Simulation summary

Task: estimate the Stillinger-Weber (force field) result for Hg<sub>2</sub>ZnS<sub>3</sub> [I-4m2, tetragonal].
Answer: average volume per atom 23.2 Å3/atom

Q: What does rVV10 give for TiCrO<sub>2</sub>Cl<sub>2</sub> [Pmm2, orthorhombic]?
A: The average volume per atom is 16.6 Å3/atom.

Task: estimate the DFT-PBE result for zirconium titanate [P-4m2, tetragonal].
Answer: average volume per atom 10.9 Å3/atom

Q: What does PET-OMat-S (machine-learned potential) give for ZrTiSi<sub>2</sub> [Pmn2<sub>1</sub>, orthorhombic] (uniaxial [100] strain of -1.5%)?
A: The average volume per atom is 16.3 Å3/atom.

Q: What does DFT-PBEsol give for WTiAl10 [P312]?
A: The average volume per atom is 15.6 Å3/atom.

Task: estimate the DFT-PBEsol result for CaPbZrTiO<sub>6</sub> [Pm, monoclinic].
Answer: average volume per atom 13.3 Å3/atom

Task: estimate the PET-OMAD-S (machine-learned potential) result for InGaO<sub>3</sub> [R32, rhombohedral].
Answer: average volume per atom 11.2 Å3/atom
In the lab, InGaO3 (P63/mmc) shows a volume of 11.42 Å³/atom (diffraction).

Q: What does DFT-PBEsol give for hcp zinc metal [P6<sub>3</sub>/mmc, hexagonal] (at a pressure of 8 GPa)?
A: The average volume per atom is 13.2 Å3/atom.
Measurements on Zn (P63/mmc) at ambient pressure find a volume of 15.21 Å³/atom (diffraction).

Q: What does RPBE give for tetragonal hafnium(IV) oxide?
A: The average volume per atom is 11.6 Å3/atom.
As measured, HfO2 (P21/c) has a volume of 11.53 Å³/atom (diffraction).

Q: What does MEAM (force field) give for 3C-carborundum (uniaxial [110] strain of +1%)?
A: The average volume per atom is 10.4 Å3/atom.
In the lab, unstrained SiC (F-43m) shows a volume of 10.35 Å³/atom (diffraction).

Q: What does r2SCAN+rVV10 give for Ga<sub>2</sub>B<sub>4</sub>N<sub>5</sub>As [Cm, monoclinic]?
A: The average volume per atom is 12.8 Å3/atom.

Q: What does DFT-r2SCAN give for TaWCr<sub>2</sub>P<sub>4</sub> [Amm2, orthorhombic] (at a pressure of 9 GPa)?
A: The average volume per atom is 13.2 Å3/atom.

Task: estimate the DFT-PBE result for HfTi<sub>3</sub>O<sub>8</sub> [Cmmm, orthorhombic] (uniaxial [100] strain of -1%).
Answer: average volume per atom 11.1 Å3/atom

Q: What does DFT-r2SCAN give for rock-salt aluminium nitride ((111) biaxial strain, ε = +2%)?
A: The average volume per atom is 8.5 Å3/atom.
Measurements on unstrained AlN (P63mc) find a volume of 10.43 Å³/atom (diffraction).

Q: What does PET-MAD-S 1.6 (machine-learned potential) give for Ta4WTiC6 [C2/m] (-2.4% biaxial strain in the (100) plane)?
A: The average volume per atom is 10.5 Å3/atom.

Task: estimate the DFT-PBEsol result for TiMo2 [Fmmm].
Answer: average volume per atom 15.4 Å3/atom

Task: estimate the SevenNet-l3i5 (machine-learned potential) result for BaSnRu<sub>2</sub>O<sub>6</sub> [P4/mmm, tetragonal].
Answer: average volume per atom 12.9 Å3/atom

Q: What does Stillinger-Weber (force field) give for Zn5S3Se2 [R3m] (-1.5% biaxial strain in the (10-10) plane)?
A: The average volume per atom is 20.7 Å3/atom.

Q: What does GFN1-xTB (tight binding) give for PbSi<sub>9</sub> [I-4m2, tetragonal]?
A: The average volume per atom is 23.7 Å3/atom.

Q: What does MACE-MPA-0 (machine-learned potential) give for orthorhombic barium metatitanate ((001) biaxial strain, ε = +3%)?
A: The average volume per atom is 14.1 Å3/atom.
Experimentally, unstrained BaTiO3 (Amm2) has a volume of 12.87 Å³/atom (diffraction).

Task: estimate the DFT-PBE result for rutile rhodium(IV) oxide.
Answer: average volume per atom 10.7 Å3/atom

Q: What does MACE-MPA-0 (machine-learned potential) give for Li<sub>2</sub>H<sub>2</sub>SeO<sub>5</sub> [P2<sub>1</sub>, monoclinic]?
A: The average volume per atom is 12.0 Å3/atom.
Measurements on it find a volume of 11.30 Å³/atom (293 K, diffraction).

Task: estimate the DFT-PBEsol result for hafnium(IV) silicate [Cmmm, orthorhombic].
Answer: average volume per atom 10.2 Å3/atom
In the lab, HfSiO4 (I41/amd) shows a volume of 10.73 Å³/atom (diffraction).

Q: What does DFT-r2SCAN give for Hg3Te2S [P-3m1]?
A: The average volume per atom is 25.9 Å3/atom.